DFT results

At the isotropic Eliashberg theory in PBEsol level, TiScN2 (R-3m) shows a superconducting temperature by isotropic Eliashberg theory of 1.2 K.
At the isotropic Eliashberg theory in PBEsol level, Tl2YCa (Fm-3m) shows a superconducting temperature by isotropic Eliashberg theory of 0.5 K.
According to isotropic Eliashberg theory in PBEsol, ordered La3In0.5Ga0.5 (P4/mmm) has a superconducting temperature by isotropic Eliashberg theory of 11.0 K.
At the isotropic Eliashberg theory in PBEsol level, ThCoP (I41md) shows a superconducting temperature by isotropic Eliashberg theory of 0.5 K.
At the isotropic Eliashberg theory in PBEsol level, CuPSe3 (P-31m) shows a superconducting temperature by isotropic Eliashberg theory of 5.8 K.
According to isotropic Eliashberg theory in PBEsol, TlInPb2 (P4/mmm) has a superconducting temperature by isotropic Eliashberg theory of 3.7 K.
At the isotropic Eliashberg theory in PBEsol level, SnRh2Ca (Fm-3m) shows a superconducting temperature by isotropic Eliashberg theory of 0.0 K.
When PtSrAs (P63/mmc) is measured, the superconducting temperature is 2.4 K (by magnetisation, on a polycrystal). According to isotropic Eliashberg theory in PBEsol, PtSrAs (I4_1md) has a superconducting temperature by isotropic Eliashberg theory of 0.5 K.
According to isotropic Eliashberg theory in PBEsol, SnAuLi (P6_3/mmc) has a superconducting temperature by isotropic Eliashberg theory of 1.1 K.
As measured, ZrRuAs (P-62m) has a superconducting temperature of 12 K. At the isotropic Eliashberg theory in PBEsol level, ZrRuAs (P-62m) shows a superconducting temperature by isotropic Eliashberg theory of 14.5 K.
According to isotropic Eliashberg theory in PBEsol, epsilon-zirconium(II) hydride has a superconducting temperature by isotropic Eliashberg theory of 0.0 K.
According to isotropic Eliashberg theory in PBEsol, Sc2TcIn (P4/mmm) has a superconducting temperature by isotropic Eliashberg theory of 3.6 K.
In experiments on ThSi2 (I41/amd), the superconducting temperature is 3.16 K (α). According to isotropic Eliashberg theory in PBEsol, alpha-thorium disilicide has a superconducting temperature by isotropic Eliashberg theory of 3.0 K.
According to isotropic Eliashberg theory in PBEsol, ε-TiH2 (I4/mmm) has a superconducting temperature by isotropic Eliashberg theory of 0.0 K.
According to isotropic Eliashberg theory in r2SCAN, fluorite-type yttrium(II) hydride has a superconducting temperature by isotropic Eliashberg theory of 0.0 K.
According to isotropic Eliashberg theory in PBEsol, CdNb2 (Fmmm) has a superconducting temperature by isotropic Eliashberg theory of 3.8 K.
At the isotropic Eliashberg theory in PBEsol level, AlAcSi (P-6m2) shows a superconducting temperature by isotropic Eliashberg theory of 0.0 K.
At the isotropic Eliashberg theory in PBEsol level, CoYBN (P4/nmm) shows a superconducting temperature by isotropic Eliashberg theory of 0.0 K.
At the isotropic Eliashberg theory in PBEsol level, SnInRh3Se2 (R-3m) shows a superconducting temperature by isotropic Eliashberg theory of 0.0 K.
At the isotropic Eliashberg theory in PBEsol level, Ag3O (P-31m) shows a superconducting temperature by isotropic Eliashberg theory of 0.0 K.
At the isotropic Eliashberg theory in PBEsol level, Tc2AlSi2 (I4/mmm) shows a superconducting temperature by isotropic Eliashberg theory of 7.6 K.
At the isotropic Eliashberg theory in PBEsol level, cobalt ditelluride (Pnnm) shows a superconducting temperature by isotropic Eliashberg theory of 0.2 K.
According to isotropic Eliashberg theory in PBEsol, Au4HfLu (P4/mmm) has a superconducting temperature by isotropic Eliashberg theory of 0.0 K.
As measured, Nb3Sn (Pm-3n) has a superconducting temperature of 18 K (A15, approximate). According to isotropic Eliashberg theory in PBEsol, cubic niobium-three-tin has a superconducting temperature by isotropic Eliashberg theory of 33.7 K.
According to isotropic Eliashberg theory in PBEsol, BiBa2Sb2 (Immm) has a superconducting temperature by isotropic Eliashberg theory of 6.5 K.
According to isotropic Eliashberg theory in PBEsol, BiLa2Te (R-3m) has a superconducting temperature by isotropic Eliashberg theory of 0.0 K.
At the isotropic Eliashberg theory in PBEsol level, Ca2AgGa (Fm-3m) shows a superconducting temperature by isotropic Eliashberg theory of 0.3 K.
At the isotropic Eliashberg theory in PBEsol level, In2Ba (Imma) shows a superconducting temperature by isotropic Eliashberg theory of 0.0 K.
According to isotropic Eliashberg theory in PBEsol, C14 Laves phase BaNa2 (P6_3/mmc) has a superconducting temperature by isotropic Eliashberg theory of 0.0 K.
According to isotropic Eliashberg theory in PBEsol, BaZr2P3 (P-3m1) has a superconducting temperature by isotropic Eliashberg theory of 0.2 K.
At the isotropic Eliashberg theory in PBEsol level, Na2B3C3 (P-62m) shows a superconducting temperature by isotropic Eliashberg theory of 33.7 K.
At the isotropic Eliashberg theory in PBEsol level, ordered Sr0.75Ca0.25 (Pm-3m) shows a superconducting temperature by isotropic Eliashberg theory of 0.0 K.